PBEsol predicts that Y6PbGe3Si4 [P1] (-1.5% biaxial strain in the (001) plane) has a calculated Eg of 0.00 eV.
HSE06 gives YbIn2O4 [C2/m] ([0001], [1-100] shear strain component = +1.5%) (remark: 4f levels left out) a calculated Eg of 1.91 eV.
HSE06 predicts that GeC [P21/m] (P = 2.5 GPa) has a calculated Eg of 0.00 eV.
HSE06+D3 predicts that InGaSSe [R3m] (+1.6% equibiaxial strain in (0001)) has a calculated Eg of 1.26 eV.
PBEsol gives V3Mo3RhGa [R3] a calculated Eg of 0.00 eV.
DD-PBE0 gives GaAlPAs [P3m1] (-1.5% equibiaxial strain in (0001)) a calculated Eg of 1.60 eV.
rVV10 gives MnTe [P4/nmm] (lattice fixed to that of CoTe) a calculated Eg of 0.00 eV. Measurements on unstrained MnTe (NiAs type, P63/mmc) find a band gap of 1.3 eV.
r²SCAN+rVV10 gives CSe2 [P42/mnm] (P = 3 GPa) a calculated Eg of 1.53 eV.
DD-RSH-CAM gives SrAt2 [P-3m1] (on the lattice of CaAt2) a calculated Eg of 4.72 eV.
N12 gives SrCa2MoN4 [Pmn21] (P = 4 GPa) a calculated Eg of 2.49 eV.
HSE06 gives Mg2PbZnS4 [P3m1] (on the lattice of Mg2HgZnS4) a calculated Eg of 2.15 eV.
LDA gives CaNiSi2 [Cmcm] a calculated Eg of 0.00 eV.
PBEsol+DMFT predicts that Ru5Pt4 [I4/mmm] (uniaxial strain ε = +3% along [110]) has a calculated Eg of 0.00 eV.
GW (G0W0@r²SCAN) predicts that KInBr3 [R3] (lattice fixed to that of KInCl3) has a calculated Eg of 2.40 eV.
PBEsol+DMFT predicts that FeCoPtMn5 [Pmm2] has a calculated Eg of 0.00 eV.
HSEsol predicts that Hf6CdBi2 [P-62m] has a calculated Eg of 0.00 eV.
LDA gives InAl3P2As2 [Cmm2] (lattice fixed to that of GaAl3P2As2) a calculated Eg of 1.22 eV.
HSE06+D3 predicts that C6H2F4O2 [P21/c] (P = 1 GPa) has a calculated Eg of 4.33 eV.
M06 predicts that SiTe [Cmc21] (initial space group Cmc21) has a calculated Eg of 1.56 eV. In experiments on SiTe (amorphous), the optical gap is 1.24 eV (mobility edge to mobility edge transition, pump-probe reflectivity).
LDA predicts that Pd4Cd3Ag2 [Immm] has a calculated Eg of 0.00 eV.
PBE0-1/3 gives ZrTeSe4 [C2/m] a calculated Eg of 2.05 eV.
r²SCAN predicts that LiGeP [P63mc] has a calculated Eg of 0.54 eV.
PBEsol+DMFT gives Co3CuMg2 [P3m1] (P = 4.5 GPa) a calculated Eg of 0.00 eV.
HSE06 gives chalcopyrite ZnSnAs2 [I-42d] (-1.5% equibiaxial strain in (001)) a calculated Eg of 0.72 eV. In experiments on unstrained ZnSnAs2 (I-42d), the band gap is 0.7 eV.
HSE06+D3(BJ) predicts that C2ZnN2Se2 [C2/m] (P = 0.5 GPa) has a calculated Eg of 2.11 eV.
LDA gives Y2Ir6B [Fm-3m] a calculated Eg of 0.00 eV.
r²SCANh predicts that LaYO2Te [I4mm] (-1.6% biaxial strain in the (001) plane) has a calculated Eg of 2.48 eV.
PBEsol gives AlO [Imm2] (-2% biaxial strain in the (010) plane) a calculated Eg of 2.08 eV.
HSE06+D3 gives fcc Ar a calculated Eg of 10.20 eV. When Ar (Fm-3m) is measured, the band gap is 14.2 eV (exciton series limit in absorption and reflection).
r²SCAN gives Sr5SSe4 [Immm] a calculated Eg of 2.67 eV.
r²SCAN+SOC predicts that ScVNO [P4/mmm] has a calculated Eg of 0.29 eV.
AM05 gives Nb2MnSe4 [C2/m] (ferromagnetic) a calculated Eg of 0.00 eV.